Calculated properties

With r²SCAN, we obtain for the (20-1) monoclinic Pt3Si surface an E_vac − EF of 5.46 eV. With r²SCAN, we obtain for YBi(PO4)2 (I-4m2) a maximum directional lattice thermal conductivity at 300 K from the Boltzmann transport equation with r2SCAN of 9.29 W/(m·K). Calculations on ZnAlON (Pmc21) with AMSET (on r²SCAN's bands) yield a photodiode electron mobility μn of 224.7 cm² V⁻¹ s⁻¹ and a hole drift mobility in the photodiode of 32.2 cm² V⁻¹ s⁻¹. Calculations on YZr3N4 (Cmmm) with r²SCAN yield a magnetization M of 0.00 μB/atom. Calculations on Hf6NiTe2 (P-62m) with r²SCAN yield a formation energy per atom of -0.50 eV/atom. With a learned potential, harmonic, on a structure that the potential relaxed and DFT didn't, we obtain for Fe3CrV4O16 (C2) a wavenumber of the lowest-lying q = 0 optical phonon computed with an ML potential (negative for an unstable mode) of 70 cm^-1, an ω_max(Γ) (MLIP, no LO-TO splitting) of 947 cm^-1, a minimum phonon frequency over cell-doubling q-points with a machine-learned interatomic potential (negative values denote imaginary frequencies) of 57 cm^-1, an imaginary soft-mode frequency from an ML potential (most negative value, 0 if none) of 0 cm^-1, an upper limit of the phonon spectrum predicted by an ML potential of 1025 cm^-1 and a MLIP-predicted mean phonon wavenumber of 401 cm^-1. Experiment gives ScC (Fm-3m) a band gap of 0 eV (a metal, no gap). Calculations on ScC (Pnma) with r²SCAN yield a calculated E_gap of 0.00 eV. Experimentally, Fe2O(PO4) (Pnma) has an ordered moment of 4.22 μB (for Fe, the larger of two iron sites, at 12.1 K). With r²SCAN+U, we obtain for Fe2O(PO4) (C2/c) a maximum on-site magnetic moment of 3.93 μ_B, a spontaneous magnetization of 0.00 T and an energy change from FM to the most stable non-FM ordering of -58 meV per magnetic atom. Calculations on the (101) SrGa3Ge surface (I4mm) with r²SCAN yield a specific surface energy of 0.71 J/m². With DD-RSH-CAM with spin-orbit coupling, we obtain for SrCu2GeSe4 (Ama2) a calculated lowest direct band-to-band transition energy minus band gap in DD-RSH-CAM of 0.18 eV. Calculations on Bi2WO6 (C2/m) with r²SCAN yield a magnetization M of 0.00 μB/atom. With r²SCAN, we obtain for YRh3 (P63/mmc) a magnetization M of 0.00 μB/atom. Calculations on HfBe2 (P6/mmm) with r²SCAN yield a magnetization M of 0.00 μB/atom. Calculations on LaIrAs (I41md) (gap: HSE06, wavelength: 193, period: 100, width: 30, height: 150) with Meep, on r²SCAN yield a wire-grid polarisation extinction ratio for 193 nm light of 24.8 dB and a transmittance of the wire-grid polariser at a wavelength of 193 nm of 29 %. Calculations on the (001) AgCd2GaSe2S2 surface (Cm) with r²SCAN+rVV10 yield a specific surface energy of 0.44 J/m². Calculations on In6TeO12 (R-3) with HSE yield a calculated E_gap of 2.98 eV.